Simulation summary

Crystal  Space group  Case  expt.  Functional  Result
Ba4CaSe5  R-3m, no. 166  -  -  r2SCAN+rVV10  elastic tensor component C11 71.7 GPa; elastic tensor component C12 23.8 GPa; elastic tensor component C13 31.2 GPa; elastic tensor component C33 68.0 GPa; elastic tensor component C44 34.2 GPa; elastic tensor component C14 10.8 GPa
chlorogermane  Cmc21, no. 36  -  -  r2SCAN+rVV10  rigidity modulus 4.2 GPa; elastic modulus (E) 10.8 GPa; Poisson ratio (ν) 0.30; theoretical density 2.37 g/cm3; bulk modulus 8.8 GPa; universal elastic anisotropy (AU) 0.64
MgTiAuIn  P4mm, no. 99  -  -  r²SCAN  net magnetization 0.00 μB/atom
CsRaSiO3(OH)  P21, no. 4  -  -  r²SCAN  effective electron mass at 2° to the a direction 0.38 mₑ; electron effective mass along the b axis 0.42 mₑ; effective mass of electrons at an angle of 2° to the normal of the ab plane 0.47 mₑ
TiSnF6  C2/c, no. 15  -  -  r²SCAN  electron effective mass m* 25.00 mₑ
CuAuSeS3  P21/m  -  -  r2SCAN with spin–orbit coupling  valence-band spin splitting 0.00 meV; k-linear spin-splitting coefficient of the valence band 0.00 eV Å; spin splitting of the conduction band 0.00 meV; spin-splitting coefficient αCB 0.00 eV Å
Zr5Au3  P4/mmm  -  -  r²SCAN  nearest-neighbour bond length d(Zr–Au) 2.92 Å
RhIrZn6  Pmm2  -  -  r²SCAN  rigidity modulus 45.4 GPa; elastic modulus (E) 124 GPa; Poisson ratio (ν) 0.36; theoretical density 10.5 g/cm3; bulk modulus 149 GPa; universal elastic anisotropy (AU) 1.3
LaY5In3  P63/mcm  -  -  r²SCAN  saturation magnetization 0.12 T; spin polarization ratio at the Fermi level 53 %
Tl2CdNp3O12  C2/m, no. 12  -  -  r²SCAN  E_above_hull 88 meV atom⁻¹; crystal binding energy relative to isolated atoms 5.18 eV per atom; theoretical density 7.04 g/cm3; E_form (SOC) -2.298 eV per atom
MgIn2Sn5  Imm2, no. 44  -  -  r²SCAN  Im ε_inter at ħω = 3 eV 7.8; Im ε_inter at ħω = 5 eV 1.6
LaInTeO6  P-31c, no. 163  -  -  r²SCAN  La-site Vzz -5.37 ×10²¹ V/m²; La-site field-gradient asymmetry parameter 0.00; absolute value of the nuclear quadrupole coupling constant of lanthanum 26.8 MHz; position of the highest-frequency peak in the lanthanum NQR spectrum 5.74 MHz; In-site Vzz 6.73 ×10²¹ V/m²; In-site field-gradient asymmetry parameter 0.00
Mg3TaRh4  Pmmm, no. 47  -  -  r²SCAN  elastic tensor component C11 230 GPa; elastic tensor component C12 108 GPa; elastic tensor component C13 112 GPa; elastic tensor component C22 245 GPa; elastic tensor component C23 87.1 GPa; elastic tensor component C33 234 GPa
CoAuTe4  P2/m, no. 10  -  -  r2SCAN+rVV10  elastic tensor component C44 40.7 GPa; elastic tensor component C55 26.3 GPa; elastic tensor component C66 33.1 GPa; elastic tensor component C15 -4.6 GPa; elastic tensor component C25 19.5 GPa; elastic tensor component C35 3.9 GPa
double perovskite La2ZnMnO6  -  -  -  r2SCAN+U shifted to the HSE06 gap  optical absorption edge at 1 μm⁻¹ (direct transitions only) 3.59 eV; calculated absorption onset energy minus bandgap 0.12 eV; optical absorption edge at 10 μm⁻¹ (direct transitions only) 3.88 eV; direct absorption coefficient at 589 nm 0.00 per μm; η_max of an ideal 0.5 μm thick solar cell (direct transitions only) 0.9 %
Li2AuSb  F-43m  -  volume = 16.71 Å³/atom (diffraction)  r²SCAN  atomic volume 17.6 Å³/atom
CsPbVBr6  C2  -  -  r2SCAN+U+rVV10  saturation magnetization 0.066 T
AuIn6Sn2  P-62m, no. 189  119Sn nuclear gamma resonance (NGR) spectrum  -  r²SCAN  isomer shift (IS) at the Sn site relative to CaSnO3 or SnO2 2.46 mm/s; Sn quadrupole splitting -0.25 mm/s; Sn-site Vzz 3.07 ×10²¹ V/m²; Sn-site field-gradient asymmetry parameter 0.00
NaAgCa2Br6  R3, no. 146  -  -  r2SCAN+rVV10  atomic volume 29.7 Å³/atom
RbKMg2As2  P4mm, no. 99  -  -  r2SCAN with spin–orbit coupling  valence-band spin splitting 0.00 meV; spin splitting of the conduction band 0.00 meV
InGa7O12  P-1, no. 2  -  -  r²SCAN  Ga 4p PDOS per atom integrated over occupied states 0.7; occupied Ga 4p band center relative to the valence band maximum -3.38 eV; O 2p PDOS per atom integrated over occupied states 4.9; occupied O 2p band center relative to the valence band maximum -2.33 eV
Hf5Sn3Se  P63/mcm, no. 193  -  -  r²SCAN  Im ε_inter at ħω = 3 eV 14; Im ε_inter at ħω = 5 eV 12
Sr2CrO3Br  P4/nmm, no. 129  -  -  r2SCAN+U+rVV10 shifted to the HSE06 gap  RI (long-wavelength limit) 1.95; high-frequency relative permittivity 3.80; refractive index n (λ = 589 nm) 1.99; double refraction at long wavelengths 0.021; birefringence at a wavelength of 589 nm 0.020; Abbe number Vd 33
CaPd2AsP  I4/mmm, no. 139  -  -  r²SCAN  lightness (L*) 76; redness (a*) 2; b* coordinate in CIELAB colour space 9; CIELAB chroma 9
PaSiO4  I41/amd, no. 141  -  -  HSE06  max. abs. magnetic moment per Pa atom (within atomic spheres) 0.83 Bohr magnetons
Tl2OsBr4Cl2  C2/m, no. 12  -  -  r2SCAN+rVV10  me* (DOS) 7.5 mₑ; effective density of states in the conduction band at 300 K 5.2e+20 cm^-3; separation between the lowest conduction band and the next one of the same spin 0.00 eV; mh* 3.8 mₑ; DOS effective mass m*_DOS (holes) 6.0 mₑ; effective density of states in the valence band at 300 K 3.7e+20 cm^-3
Rb2TiSeS2  P-1, no. 2  -  -  r2SCAN with spin–orbit coupling  valence-band spin splitting 0.00 meV; k-linear spin-splitting coefficient of the valence band 0.00 eV Å; spin splitting of the conduction band 0.00 meV; spin-splitting coefficient αCB 0.00 eV Å
SrYNi10  Pmmm, no. 47  -  -  r²SCAN  plasma frequency ωp 3.89 eV; rms Fermi velocity ⟨v_F²⟩^(1/2) 3.22 ×10⁵ m/s; ρλ 12.6 ×10⁻¹⁶ Ω m²; lowest Drude plasma frequency 3.61 eV; maximum plasma energy ħω_p 4.25 eV; ρ × λ (best axis) 10.1 ×10⁻¹⁶ Ω m²
ScHfInAl  P4mm  -  -  r²SCAN  formation energy -0.42 eV per atom
Sc4Nb2C3Bi3  C2/c, no. 15  -  -  r²SCAN  resistivity–mean free path product along the worst axis 59.1 ×10⁻¹⁶ Ω m²
BaCu5As3  Cmcm, no. 63  -  -  r²SCAN  unscreened plasma energy of the conduction electrons 3.42 eV; lowest unscreened intraband plasma energy over electric-field directions 2.20 eV; ħω of the lowest plasmon 13.84 eV; solar-weighted absorptance of an optically thick sample 53 %; light transmittance τv of a 10 nm layer 32 %; width of the hyperbolic frequency range 0.00 eV
InGa3Al  C2/m, no. 12  -  -  r²SCAN  real permittivity ε′ at 633 nm -41; imaginary permittivity ε″ at 633 nm 32